Calculated properties

HfZrTi2O8 (space group Cm), +2.25% shear, axes [010] and [100]
functional: WC
theoretical band gap: 2.89 eV

Y2GeSiO7 (space group Cm), [001] axis strained uniaxially by -1.5%
functional: LDA
theoretical band gap: 4.21 eV

MoSSe (space group P-6m2)
functional: r²SCAN+rVV10
theoretical band gap: 0.66 eV
experiment: MoSSe (Janus 1H monolayer, P3m1): optical gap 1.75 eV (monolayer, 77 K, photoluminescence)

PtPd3Ge2Si2 (space group Amm2)
functional: GGA-PBE
theoretical band gap: 0.00 eV